DFT results

* CuSiO₃ (copper metasilicate) (Pnma, no. 62): r2SCAN+U calculated smallest direct gap 2.47 eV; vs measured: CuSiO3 (dehydrated dioptase, R-3): band gap 3.52 eV (powder, 300 K, UV-VIS reflectance)
* Li2Hf2IrPtAlSn (R3m), (01-15) surface: r²SCAN (remark: may be polar) surface energy σ 1.72 J/m2